{"compound": "Pb2SSe", "space_group": "R-3m", "system": "(11-20) surface, 8.6 Å film", "method": "MACE-MPA-0 (machine-learned potential)", "γ_surf [J/m2]": 0.2}
{"compound": "WCu₂P₂Cl₂", "system": "neutral missing phosphorus atom (v_P) in a sheet, 28-atom cell", "method": "PBE", "remark": "doubtful", "ionization potential (IP) [eV]": 4.1}
{"compound": "Pt2GeSi", "space_group": "P21/m", "system": "(010) surface, 7.4 Å film", "method": "PBE", "D(E) averaged from about 0.2 eV below to about 0.2 eV above EF [states/eV per atom]": 0.387}
{"compound": "(0001)-oriented Fe₂O₃ surface", "space_group": "R3̄c", "system": "8.8 Å film", "method": "MACE-MPA-0 (machine-learned potential)", "γ_surf [J/m2]": 0.9, "expt.": "Fe2O3 (haematite, R-3c): mean surface energy 1.357 J/m² (surface free energy in vacuo)"}
{"compound": "Sn₂SiGe₃", "space_group": "P3m1", "system": "indium incorporated on the tin sublattice (In_Sn) (next to 3 Ge and 1 Si), 1 in 8", "method": "PET-OMat-S (machine-learned potential)", "energy of substitution [eV]": 0.3}
{"compound": "Ge5C", "space_group": "P3m1", "method": "r²SCAN", "lattice parameter a [Å]": 3.780, "cell length c [Å]": 9.321}
{"compound": "Sb₂Se₂Te", "space_group": "R3m", "system": "freestanding sheet, 2 layers", "method": "LDA", "remark": "doubtful", "ionization potential (IP) [eV]": 4.8}
{"compound": "GaTlGe₂Te₂", "space_group": "R3m", "system": "freestanding sheet, 1 layer", "method": "r²SCAN+rVV10", "remark": "doubtful", "ionization potential (IP) [eV]": 5.2}
{"compound": "PdNi₃Fe₄B₈", "space_group": "Cm", "method": "r²SCAN", "ΔE_mix vs. Pmn21 FeNiB₂ and Pmn21 FePdB₂ [meV/atom]": 23.17}
{"compound": "RuO2", "space_group": "P42/mnm", "method": "PBEsol", "atomic volume [A^3/atom]": 10, "expt.": "volume 10.45 Å³/atom (diffraction)"}
{"compound": "TiZrMgO₅", "space_group": "Amm2", "system": "nitrogen incorporated on the oxygen sublattice (N_O) (next to 2 Mg and 2 Ti), 10% N", "method": "LDA", "net μ_spin per cell [Bohr magnetons]": 1, "largest atomic spin magnetic moment [Bohr magnetons]": 0.257}
{"compound": "(112̄0)-oriented Hg₂CdS₃ surface", "space_group": "P3m1", "system": "6.3 Å film", "method": "PBE", "calculated lowest direct band-gap energy E_dir [eV]": 1.117}
{"compound": "Ge₂SeTe", "space_group": "Pmc2₁", "system": "freestanding sheet, 1 layer", "method": "optB88-vdW", "remark": "doubtful", "EA [eV]": 3.5}
{"compound": "pyrite-type PtBi2", "space_group": "Pa-3", "system": "neutral Bi vacancy, 24-atom cell", "method": "r²SCAN", "D(E) averaged from about 0.4 eV below to about 0.4 eV above EF [states/eV per atom]": 0.385}
{"compound": "AlGaInP₃", "space_group": "P3m1", "system": "magnesium incorporated on the indium sublattice (Mg_In), under +1% of biaxial strain in the (0001) plane (on the ordered crystal's own axes), 1 in 4", "method": "r²SCAN0", "remark": "doubtful", "net μ_spin per cell [Bohr magnetons]": 0.000, "largest atomic spin magnetic moment [Bohr magnetons]": 0.000}
{"compound": "VScC₂", "space_group": "R3̄m", "system": "titanium incorporated on the scandium sublattice (Ti_Sc), 25% Ti", "method": "r²SCAN", "D(E) averaged from about 0.4 eV below to about 0.4 eV above EF [states/eV per atom]": 0.270}